crystal & space group & system & experimental value & theory & remark & result \\
\hline
C15 ZrV2 & Fd-3m & - & - & DFT-PBE & - & DOS near EF (about ±0.4 eV) 1.849 states/eV per atom \\
Fe2Ni3 & Immm & - & - & DFT-PBE & - & atomic volume 11.2 Å3/atom \\
TiSe2 (titanium(IV) selenide) & - & neutral Se vacancy defect (VSe) in a sheet, simulation box of 36 atoms & - & DFT-PBEsol & - & calculated gap between the highest occupied and lowest unoccupied levels 0.000 eV \\
rock-salt lead monoselenide(110) slab & - & 13.2 Å thick film & PbSe (Fm-3m): electron affinity = 4.2 eV & DFT (LDA) & - & electron affinity χ 4.11 eV \\
Ni2Si & Pnma & (100) surface, 9.8 Å film & - & DFT-PBEsol & - & DOS near EF (about ±0.2 eV) 0.480 states/eV per atom \\
monoclinic InGa4As5 & Cm & neutral In-on-Ga antisite (InGa) (site 2 of 4), 30-site supercell, all Δμ = 0 relative to the elemental phases & - & PBE+rVV10L & doubtful: it includes the strain energy of another functional's geometry & ΔEf 0.23 eV \\
hexagonal PdCo2 & P6_3/mmc & - & - & PET-OMat-S (machine-learned potential) & - & ΔHf 0.20 eV per atom \\
rhombohedral CsRbI2 & R-3m & - & - & MACE-MPA-0 (machine-learned potential) & - & compression modulus 10 GPa \\
rhombohedral CrBr3 (chromic bromide) & R-3 & - & a = 6.302, c = 18.332 Å (rhombohedral BiI3 type, 300 K, hexagonal setting, powder diffraction), density = 4.68 g/cm³ & r2SCAN+rVV10 & - & unit-cell edge length a 6.327 angstrom; lattice parameter c 18.32 angstrom; calculated density 4.575 g/cc; mean nearest-neighbour distance 2.503 angstrom; average layer-to-layer distance 6.108 angstrom \\
HfTiGe2 & Amm2 & (010) surface, 3.8 Å film & - & DFT (LDA) & doubtful: it includes the strain energy of another functional's geometry & E_surf 2.04 J/m^2 \\
CaAg & - & thin film exposing the (001) face, ca. 14 Å thick, outermost silver exchanged for zinc & - & DFT-PBEsol & - & mean nearest-neighbour distance 2.902 angstrom; thickness between the outermost atoms 11.38 angstrom; nearest-neighbor distance between a substituted site and the rest of the film 2.656 angstrom \\
monoclinic ZnTiMoO6(010) slab & Cm & 5.5 Å thick film & - & DFT (LDA) & - & electron affinity χ 5.33 eV \\